Computed values

crystal	space group	case	functional	remark	top optical phonon [cm⁻¹]	measured
GaLi	Fd-3m, No. 227	-	WC	without LO-TO splitting	381	-
PdCaBr6	R-3, No. 148	-	PET-MAD-S 1.6 (machine-learned potential)	without LO-TO splitting	242	-
ZrS2	-	nanosheet, -1.5% in-plane biaxial strain	SevenNet-l3i5 (machine-learned potential)	without LO-TO splitting	364	-
β-NaAsF6	-	constrained to the NaPF6 lattice	DFT (PBEsol)	without LO-TO splitting	715	-
GaSb	P4/mmm, No. 123	under 3 GPa pressure	PET-OMAD-S (machine-learned potential)	without LO-TO splitting	135	GaSb (zinc blende, F-43m) at ambient pressure: highest zone-centre phonon = 225.6 cm⁻¹ (Raman scattering)
Ge2SSe	-	nanosheet, +2% in-plane biaxial strain	PET-MAD-S 1.6 (machine-learned potential)	doubtful: it relaxed to a cell whose proportions differ from the given one's by over 8%; without LO-TO splitting	337	-
Al8Fe4Th	I4/mmm, No. 139	-	PET-OMat-S (machine-learned potential)	without LO-TO splitting	349	-
PbSi3C4	P3m1, No. 156	under uniaxial strain of +1.5% in the [11-20] direction, other dimensions fixed	GFN1-xTB (tight binding)	without LO-TO splitting	846	-